Calculations on fcc metallic silver with DFT-PBE yield a density of states within about 0.4 eV of the Fermi energy of 0.311 states/eV per atom, an arithmetic mean of the Voigt and Reuss shear moduli of 27.76 GPa, an aggregate Young's modulus Y (VRH) of 75.57 GPa, a C11 of 110.3 GPa, a C12 of 81.03 GPa and a C44 of 42.52 GPa. As measured, it has a shear modulus of 29 GPa (polycrystal, cast block, average over directions, torsion), a Young's modulus of 82.7 GPa (293 K, isotropic aggregate), a C11 of 124 GPa (single crystal, 300 K), a C12 of 93.7 GPa (single crystal, 300 K, adiabatic) and a C44 of 46 GPa (single crystal, 300 K).
Calculations on the (111) surface of delta′-LiAl3 [Pm-3m] (9.3 Å film) with LDA (VWN) (remark: doubtful: it includes the strain energy of another functional's geometry) yield an E_surf of 0.93 J/m2.
Calculations on V_Nb⁰ in NbMoB4 (niobium molybdenum boride) [#47] (24-atom supercell, elemental reference states) with PET-OMat-S (machine-learned potential) yield a formation energy E_f of 1.58 eV.
Calculations on a two-dimensional structure of HfTaS2Te2 [#10] (2 layers thick) with PBE+D3(BJ) yield a density of states within about 0.2 eV of the Fermi energy of 0.523 states/eV per atom.
With revPBE, we obtain for CaMg2Ni3H9 [P-3m1] a ΔHf of -0.24 eV atom⁻¹.
With HSE06@PBE, we obtain for Se_Br in Mg4AsBr3Cl2 [#157] (substitution level 1/9) (remark: doubtful) a computed widest band gap in the vicinity of the Fermi level of 1.464 eV.
Calculations on a neutral F interstitial in GeSi3 [C2] (24-atom cell) with DFT-PBEsol (remark: doubtful) yield a net spin magnetic moment per cell of 0.002 Bohr magnetons and a highest spin moment of any atom of 0.000 Bohr magnetons.
With PET-OMat-S (machine-learned potential), we obtain for the (100) surface plane of FeVSi2 (iron vanadium silicide) [#4] (thickness t = 4.6 Å) an E_surf of 1.84 J/m2.
With DFT (r2SCAN), we obtain for V_Al⁰ in WZ aluminium arsenide (36-atom host supercell, As-rich regime) a formation energy E_f of 3.23 eV.
With DFT-PBEsol, we obtain for Mo_V in Hf2V2GeSi [#99] (substitution level 1/8) a density of states within about 0.4 eV of the Fermi energy of 0.440 states/eV per atom.
With DFT-PBE, we obtain for V_Se⁰ (next to 4 Mg) in MgZnSSe [#156] (48-atom simulation cell) a mean outward relaxation of the nearest neighbours around the defect of -0.277 Å and a largest displacement of a host atom of 0.291 Å.
Calculations on InVSe4 [P2/m] with PBE+D3(BJ) yield a density of states within about 0.2 eV of the Fermi energy of 0.551 states/eV per atom, a spin polarization around the Fermi energy of 29.82 % and a highest spin moment of any atom of 0.614 Bohr magnetons.